DFT results

When AlLuP2 (space group P3m1) is calculated with DFT (PBE), the calculated direct gap E_g,dir is 1.796 eV.
When Ge2O8SiSn (space group P2/m) (+0.5% equibiaxial strain in (001)) is calculated with MACE-MPA-0 (machine-learned potential), the E(ε) − E(0) is 0.539 meV atom⁻¹ and the ⟨σ_∥⟩ (tension positive) is 1.714 GPa.
We ran optB86b-vdW on CIn (space group P63/mmc) and found that its D(E) averaged from about 0.2 eV below to about 0.2 eV above E_F is 0.500 states/eV per atom and its average Fermi velocity is 6.090 10⁵ m/s.
When NNbSiV (space group R3m) (P = 1.5 GPa) is calculated with PET-OMat-S (machine-learned potential), the volume is 13 Å³/atom.
We ran DFT (PBEsol) on InN2Zr2 (space group I4/mmm) (P = 2 GPa) and found that its D(E) averaged from about 0.2 eV below to about 0.2 eV above E_F is 0.469 states/eV per atom.
We ran LAK on ZrTi3Si3Ge (space group Pm) and found that its D(E) averaged from about 0.2 eV below to about 0.2 eV above E_F is 0.262 states/eV per atom.
We ran DFT (PBEsol) on CoCs2O4Si (space group Cmc21) (antiferromagnetic order between adjacent (001) planes) and found that its ρ is 4.809 g cm⁻³ and its average nearest-neighbor distance is 2.020 Å.
We ran DFT (PBE) on NiRu11 (space group P-6m2) and found that its calculated bandgap is 0.0 eV.
We ran GFN1-xTB (tight binding) on AsGa ([111] axis strained uniaxially by +1%) (remark: without LO-TO splitting) and found that its maximum zone-center phonon frequency (no LO-TO splitting) is 212 cm⁻¹. Experiment gives unstrained AsGa (F-43m) a highest zone-centre phonon of 268.2 cm⁻¹ (far-infrared ellipsometry).
We ran DFT (PBE) on HfO6Pb2Ti (space group P4mm) (+1.6% equibiaxial strain in (001)) and found that its harmonic mean of the directional hole effective masses is 0.583 m_0, its E(ε) − E(0) is 3.374 meV atom⁻¹ and its ⟨σ_∥⟩ (tension positive) is 2.663 GPa.
When AlGaN2 (space group P3m1) is calculated with WC, the calculated direct gap E_g,dir is 2.626 eV.
When BMg2O6V (space group R3) ([11-20] axis strained uniaxially by -4.5%) is calculated with DFT (PBEsol), the volume is 9 Å³/atom.